First-principles data

According to HSE06@PBE, Mg4CdZnO6 in No. 10 has a calculated Eg of 4.1 eV. According to WC, AgAlAs2P2 in No. 5 (external pressure of 0.5 GPa) has a calculated Eg of 0.9 eV. At the vdW-DF-cx level, Ga2B2N3P in No. 25 (external pressure of 2 GPa) shows a calculated Eg of 0.0 eV. At the HSE06+D3(BJ)-ATM level, delafossite ScCuO2 in No. 166 (+2.25% [11-20]/[1-100] shear strain) shows a calculated Eg of 3.5 eV. In experiments on unstrained ScCuO2 (3-layer polytype, R-3m), the optical gap is 3.88 eV (powder, UV-vis absorption spectra). According to LDA, PbGeO2 in No. 8 (with the lattice vectors of SnGeO2) has a calculated Eg of 1.4 eV. At the PBEsol level, AuGaBi2 in No. 156 shows a calculated Eg of 0.0 eV. According to HSE06@PBE, scheelite-type lead(II) tungstate in No. 88 has a calculated Eg of 4.5 eV. As measured, it has a band gap of 4.7 eV (thermoluminescence and photocurrent). At the GW (G₀W₀@PBE) level, K2As2SnS6 in No. 147 (+1.5% axial strain in the [11-20] direction) shows a calculated Eg of 2.2 eV. In experiments on unstrained K2As2SnS6 (P-3), the band gap is 1.89 eV (powder, diffuse reflectance). According to rev-vdW-DF2, 2H-tungsten(IV) telluride (under biaxial strain of +2.4% in the (0001) plane) has a calculated Eg of 0.6 eV. Measurements on WTe2 (1T' monolayer, Pmn21) find a band gap of 0.06 eV (monolayer, film, doped, ARPES). According to HSE06@PBE, Mg3GeO4 in No. 8 has a calculated Eg of 3.0 eV. According to HSEsol, CaCdAsCl in No. 187 has a calculated Eg of 0.7 eV. According to SCAN, a sheet of W2SSe3 has a calculated Eg of 0.0 eV. According to PBE0, LaScAl2O6 in No. 44 has a calculated Eg of 6.2 eV. At the LDA level, hexagonal boron nitride shows a calculated Eg of 3.4 eV. Experimentally, BN (P63/mmc) has a band gap of 6.4 eV (hexagonal, approximate). At the PBE+D3(BJ) level, AuSbH4 in No. 65 (external pressure of 4.5 GPa) shows a calculated Eg of 0.0 eV. According to HSE06@PBE, GeSi2N4 in No. 6 has a calculated Eg of 5.2 eV. At the HSE06@PBE level, Ca4Bi2O in No. 139 shows a calculated Eg of 1.6 eV. According to PBE0@PBE, antiperovskite Ca3NSb (with the lattice vectors of Ca3NBi) has a calculated Eg of 2.0 eV. At the PBE level, a sheet of Hf2S3Se shows a calculated Eg of 0.9 eV. According to PBEsol, PdNiSi2 in No. 99 (external pressure of 3 GPa) has a calculated Eg of 0.0 eV. At the LAK level, NiAl (nickel monoaluminide) in No. 187 (with the lattice vectors of NiPt) shows a calculated Eg of 0.0 eV. Experiment gives unstrained NiAl (CsCl structure, Pm-3m) a band gap of 0 eV (metallic, no gap). According to r²SCANh, HgV2P4O14 in P-1 has a calculated Eg of 1.6 eV. At the vdW-DF-C09 level, ordered Ta0.5Nb0.5P in No. 7 (under biaxial strain of -1% in the (001) plane) shows a calculated Eg of 0.0 eV. At the r2SCAN level, a freestanding sheet of TaMoO4 (biaxially strained in plane by +1.5%) shows a calculated Eg of 0.0 eV. According to PBE, SrFeNC2 in No. 123 (with the lattice vectors of SrFeNO2) has a calculated Eg of 0.0 eV. According to HSE06, Li2CuBr3 in No. 164 has a calculated Eg of 3.9 eV. According to RPBE, TiAl (titanium monoaluminide) in No. 129 (+3% uniaxial deformation along [110], cell otherwise fixed) has a calculated Eg of 0.0 eV. When unstrained TiAl (P4/mmm) is measured, the band gap is 0 eV (metallic, no gap). At the revTPSS level, Mg3Sc2N4 in No. 15 (with the lattice vectors of Mg3Al2N4) shows a calculated Eg of 2.5 eV. According to r2SCAN, MgZn3O4 in P3m1 has a calculated Eg of 1.7 eV. When Mg0.25Zn0.75O (alloy, wurtzite, P63mc) is measured, the band gap is 3.8 eV (film, 300 K, optical absorption). At the PBEsol level, Au3Mg in Pm-3m shows a calculated Eg of 0.0 eV. At the PBE level, LaFeCrO4 in No. 160 (with the lattice vectors of LuFeCrO4) shows a calculated Eg of 0.0 eV. According to HSE06@PBE, ordered Ga0.25Al0.75N in No. 6 (under biaxial strain of -2% in the (010) plane) has a calculated Eg of 5.0 eV. In experiments on Ga0.25Al0.75N (alloy, wurtzite, P63mc), the band gap is 5.25 eV (film, 300 K, deep-UV photoluminescence).